compound & symmetry & case & method & result & measured \\
\hline
PbCdF₄ & P4/mmm & - & SevenNet-0 (machine-learned potential) & mean atomic volume 15.6 A^3/atom & - \\
BeMg₆Te₇ & R3 & - & GGA-PBEsol & Debye characteristic temperature from elastic data 197.7 K & - \\
C₁₀H₁₄O₄Pt & P1̄ & +1% (001) biaxial strain & rVV10 & mean atomic volume 9.3 A^3/atom & unstrained C10H14O4Pt (P-1): volume = 9.54 Å³/atom (200 K, diffraction) \\
kesterite Cu₂CdGeSe₄ & - & - & B3PW91 & calculated E_gap 1.26 eV & Cu2CdGeSe4 (tetragonal stannite, I-42m): band gap = 1.2 eV (single crystal, 300 K, optical absorption) \\